Simulation summary

| Compound | Space group | System | observed | Functional | Result |
|---|---|---|---|---|---|
| alpha-silver aluminate | - | Rh(Ag), 1 in 7 | - | r2SCAN | a-axis length 2.870 angstrom; lattice parameter c 18.32 angstrom; average nearest-neighbor distance at the 2-coordinate dopant site 2.075 angstrom; volumetric strain based on volume per atom -1.055 % |
| titanium dioxide-B | - | P(O) (site 2 of 4), 1 in 24 | - | HSE06 | a-axis length 12.15 angstrom; b-axis lattice constant 3.723 angstrom; lattice parameter c 6.649 angstrom; average nearest-neighbor distance at the 2-coordinate dopant site 2.335 angstrom; volumetric strain based on volume per atom 1.893 % |
| Al2SiS | I-42d | Se substituting for S, 10% Se | - | HSE06 | a-axis length 5.559 angstrom; lattice parameter c 11.29 angstrom; average nearest-neighbor distance at the 4-coordinate dopant site 2.519 angstrom; volumetric strain based on volume per atom 0.801 % |
| BeCu₂SnTe₄ | I4̄, no. 82 | Ni(Cu) (site 1 of 2), 1 in 8 | - | r2SCAN | a-axis length 6.037 angstrom; lattice parameter c 11.84 angstrom; average nearest-neighbor distance at the 4-coordinate dopant site 2.545 angstrom; volumetric strain based on volume per atom -0.322 % |
| Lu₂Ir₂O₇ | Fd3̄m, no. 227 | - | a = 10.101 Å (pyrochlore, 295 K, synchrotron powder XRD) | r2SCAN | a-axis length 10.06 angstrom |
| Ti₄Mo₂Si₅ | C2/c, no. 15 | C(Si) (next to 4 Mo, 2 Si and 4 Ti), 1 in 20 | - | r2SCAN | a-axis length 9.164 angstrom; b-axis lattice constant 16.40 angstrom; lattice parameter c 4.997 angstrom; average nearest-neighbor distance at the 10-coordinate dopant site 2.564 angstrom; volumetric strain based on volume per atom -1.336 % |
| Ba2AuInO4 | P4/mmm | - | - | r2SCAN | a-axis length 4.158 angstrom; lattice parameter c 8.536 angstrom |
| Zr₆FeGa₂ | P6̄2m, no. 189 | - | - | r2SCAN | a-axis length 7.835 angstrom; lattice parameter c 3.349 angstrom |
| rhombohedral barium bismuthate | - | Ga(Bi) (site 1 of 2), 1 in 6 | - | r2SCAN | a-axis length 6.052 angstrom; lattice parameter c 14.86 angstrom; average nearest-neighbor distance at the 6-coordinate dopant site 2.046 angstrom; volumetric strain based on volume per atom -5.223 % |
| CaV₂O₄ | I4₁/amd, no. 141 | Ti(V), 1 in 8 | - | r2SCAN | a-axis length 6.068 angstrom; lattice parameter c 9.126 angstrom; average nearest-neighbor distance at the 6-coordinate dopant site 1.993 angstrom; volumetric strain based on volume per atom 0.420 % |
| Mg₄Ta₃MnN₈ | R3̄m, no. 166 | - | - | r2SCAN | a-axis length 6.151 angstrom; lattice parameter c 15.22 angstrom |
| InGa4P4As | R3m | - | - | HSE06 | a-axis length 3.955 angstrom; lattice parameter c 48.58 angstrom |
| cinnabar-type cadmium telluride | P3₁21, no. 152 | - | - | r2SCAN | a-axis length 4.561 angstrom; lattice parameter c 10.48 angstrom |
| In3Ga5Sb8 | P3m1 | Pb substituting for Ga (site 1 of 5), 1 in 15 | - | r2SCAN | a-axis length 4.467 angstrom; lattice parameter c 29.37 angstrom; average nearest-neighbor distance at the 4-coordinate dopant site 2.952 angstrom; volumetric strain based on volume per atom 1.537 % |
| ordered Hg₀.₂₅Zn₀.₇₅S | P4̄3m, no. 215 | - | - | r2SCAN | a-axis length 5.520 angstrom |
| super-Cmcm indium antimonide | - | Pb(In) (site 1 of 2), 1 in 12 | - | PBEsol | a-axis length 6.053 angstrom; b-axis lattice constant 6.170 angstrom; lattice parameter c 17.67 angstrom; average nearest-neighbor distance at the 8-coordinate dopant site 3.262 angstrom; volumetric strain based on volume per atom 0.950 % |